According to HSE06, KCaCl3 (space group R3c) has a theoretical bandgap energy of 6.78 eV.
According to HSE06, CsRbLu2O4 (space group Pnma, no. 62) has a theoretical bandgap energy of 4.62 eV.
According to DD-RSH-CAM with spin-orbit coupling, defect chalcopyrite CdAl2Se4 has a theoretical bandgap energy of 3.56 eV. When it is measured, the band gap is 3.08 eV (13 K, optical energy gap).
At the HSE06 level, MgBe2N2 (space group P-3m1) shows a theoretical bandgap energy of 5.42 eV.
At the r2SCAN level, KEr2CuSe4 (space group Cmcm, no. 63) (remark: 4f levels left out) shows a theoretical bandgap energy of 1.15 eV.
At the r2SCAN level, ScNbIn2 (space group P4/mmm, no. 123) shows a theoretical bandgap energy of 0.00 eV.
According to HSE06, In2O3 (space group Pnma, no. 62) has a theoretical bandgap energy of 1.68 eV. As measured, In2O3 (bixbyite) has an optical gap of 3.7 eV (onset of strong direct absorption, not the fundamental gap, optical absorption).
At the r²SCAN+D4 level, Bi2Ge2Po2Te3 (space group P3m1, no. 156) shows a theoretical bandgap energy of 0.52 eV.
At the HSE06 level, Li3PaO4 (space group I4/mmm) shows a theoretical bandgap energy of 5.01 eV.
At the PBE level, Ca5La2C (space group P63/mmc, no. 194) shows a theoretical bandgap energy of 0.00 eV.
At the r²SCAN+rVV10 level, Cs2PdI4 (space group P4/mmm, no. 123) shows a theoretical bandgap energy of 1.19 eV.
According to r2SCAN, RaCO3 (space group P63mc) has a theoretical bandgap energy of 4.79 eV.
According to HSE06, Bi2Al4O9 (space group Pbam, no. 55) has a theoretical bandgap energy of 4.20 eV.
At the HSE06 level, RbK2AlO3 (space group C2/m) shows a theoretical bandgap energy of 4.49 eV.
At the r²SCAN+rVV10 level, tetragonal YOCl shows a theoretical bandgap energy of 5.48 eV.
At the DD-r²SCANH level, KAlSiO4 (space group P63) shows a theoretical bandgap energy of 8.97 eV.
At the HSE06 level, KNaSO4 (space group Cc, no. 9) shows a theoretical bandgap energy of 7.08 eV.
At the r²SCAN+rVV10 level, TiSnSe3 (space group Pnma) shows a theoretical bandgap energy of 0.23 eV.
At the PBE level, Th2UTe6 (space group Immm, no. 71) shows a theoretical bandgap energy of 0.00 eV.
At the r²SCAN+U+rVV10 level, K2MnBr6 (space group I4/m) shows a theoretical bandgap energy of 0.24 eV.
At the HSE06 level, Na2LiPS4 (space group P-42m, no. 111) shows a theoretical bandgap energy of 4.42 eV.
According to HSE06, AgO (space group P42/mmc) has a theoretical bandgap energy of 0.00 eV. As measured, AgO (P21/c) has a band gap of 1.0 eV (lower end of a quoted experimental range).
According to r2SCAN, cubic Laves phase YCo2 (space group Fd-3m, no. 227) has a theoretical bandgap energy of 0.00 eV. As measured, it has a band gap of 0 eV (a metal, no gap).
At the HSE06 level, Cs2Na2TiTe4 (space group P42/mcm, no. 132) shows a theoretical bandgap energy of 2.15 eV.
At the HSE06+D3 level, AgSbS2 (space group Fdd2, no. 43) shows a theoretical bandgap energy of 0.98 eV. As measured, AgSbS2 (miargyrite, monoclinic, Cc) has a band gap of 1.72 eV (powder, diffuse reflectance spectroscopy).
According to DD-RSH-CAM, K4H3(BH4) (space group R3m, no. 160) has a theoretical bandgap energy of 6.62 eV.
According to PBE, V2(BO3)(CO3) (space group R32, no. 155) has a theoretical bandgap energy of 0.00 eV.
According to HSE06, NdAgSe2 (space group R-3m) (remark: 4f levels left out) has a theoretical bandgap energy of 2.26 eV.
At the r2SCAN level, EuTl3 (space group Pm-3m) shows a theoretical bandgap energy of 0.00 eV.
According to HSE06, Li3TaS4 (space group I-43m, no. 217) has a theoretical bandgap energy of 2.95 eV.
At the r2SCAN level, CaSi2CN2 (space group Cc, no. 9) shows a theoretical bandgap energy of 2.46 eV.
At the HSE06 level, TiP-type ZrAs shows a theoretical bandgap energy of 0.00 eV. When it is measured, the band gap is 0 eV (metallic, no gap).